Calculated properties

| Formula | Space group | Case | experimental value | Theory | Remark | Result |
|---|---|---|---|---|---|---|
| AlCu2LaO4 | C2/m, monoclinic | - | - | PBEsol | - | electron effective mass 0.53 m_e |
| Ga3In4BN8 | Pm, monoclinic | - | - | GFN1-xTB (tight binding) | - | lowest optical phonon at the zone centre (negative if imaginary) -462.2 cm⁻¹ |
| TiSTe | - | sheet, +1.5% in-plane uniaxial strain perpendicular to the shortest lattice vector | - | revPBE | - | density of states within about 0.2 eV of the Fermi level 0.295 states/eV per atom; energy relative to the unstrained cell 1.330 meV/atom; uniaxial stress, positive in tension 0.790 N/m |
| antifluorite Mg2Sn | Fm-3m | - | volume 25.80 Å³/atom (diffraction) | PBE+D3 | - | volume 26 Å³/atom |
| Ti2C | Fd-3m, cubic | +3% (001) biaxial strain, out-of-plane dimension fixed | - | r2SCAN | - | mean distance to the nearest neighbour 2.117 Å; shortest distance from C to its first shell of neighbours 2.117 Å; longest distance from C to its first shell of neighbours 2.139 Å |
| TaPb2YO6 | Amm2, orthorhombic | +4.5% [010] uniaxial strain, lateral dimensions fixed | - | PBE0 | - | computed band gap 4.6 eV |
| Si4C3Ge | P3m1, trigonal | - | - | PBE | doubtful: it includes the strain energy of another functional's geometry | formation energy 0.1 eV/atom |
| NaCl-type SrO | - | uniaxial strain ∥ [001]: +2% | unstrained SrO (NaCl structure, Fm-3m): smallest direct gap 5.79 eV (2 K, at X) | PBEsol | - | computed smallest direct gap 3.192 eV |